Simulation summary

* CdBeSeTe [#25]: HISS (remark: without LO-TO splitting) top optical phonon 477 cm-1
* NiCuGe3O8 [#8]: DFT-HSE06 highest zone-centre vibration of the computed cell 762.9 cm⁻¹, largest spin moment on one atom 1.741 μB, energy of mixing from Ni2Ge3O8 and Cu2Ge3O8 in the C2/m structure 0.890 meV/atom
* WPtSrO6 [#149]: DFT-PBEsol lowest optical phonon at the zone centre (negative if imaginary) 98.41 cm⁻¹, mean electronic relative permittivity 5.261, long-wavelength refractive index (mean over directions) 2.294
* ZnCu3Y2 [#166]: MACE-MPA-0 (machine-learned potential) (remark: without LO-TO splitting) top optical phonon 177 cm-1
* magnesium thioaluminate [#111]: r²SCAN+D3(BJ) volume 21.4 Å³/atom; vs lab value: MgAl2S4 (Pnma): volume 19.10 Å³/atom (diffraction)
* Y2SiMoO8 [#82]: DFT-PBEsol volume 11.4 Å³/atom
* MgAgCsTe2 [#119], +1.5% uniaxial strain along [100]: PBEsol+D3(BJ)-ATM energy relative to the unstrained cell 1.027 meV/atom, uniaxial stress, positive in tension 0.729 GPa
* InAlGa2Se6 [Cm]: DD-RSH-CAM+SOC theoretical band gap 1.53 eV